First-principles data

DFT-PBE run on cobalt monoaluminide in C2/m, #12 finished: lattice constant a = 8.474 angstrom, cell length b = 3.862 angstrom, c-axis lattice parameter = 4.955 angstrom, crystal density = 5.870 g cm⁻³, mean nearest-neighbour (NN) spacing = 2.433 angstrom, conventional unit cell angle β = 115.9 degrees; vs measured: CoAl (B2, Pm-3m): density = 6.14 g/cm³ (from lattice parameters)
DFT-r2SCAN run on calcite-type GaBO3 in R-3c, -2.4% biaxial strain in the (0001) plane finished: lattice constant a = 4.472 angstrom, c-axis lattice parameter = 14.49 angstrom, crystal density = 5.102 g cm⁻³, mean nearest-neighbour (NN) spacing = 1.487 angstrom, d_min(Ga–first shell) = 1.970 angstrom, longest Ga–neighbour distance in the first coordination sphere = 1.970 angstrom; vs measured: unstrained GaBO3 (R-3c): a = 4.566, c = 14.176 Å (100 K, diffraction)